DFT results

hexagonal MgB2 (+3% uniaxial strain parallel to [1-100]) was studied in DFT-r2SCAN, where its V/N equals 9.8 Å^3/atom. Measurements on unstrained MgB2 (P6/mmm) find a volume of 9.68 Å³/atom (diffraction).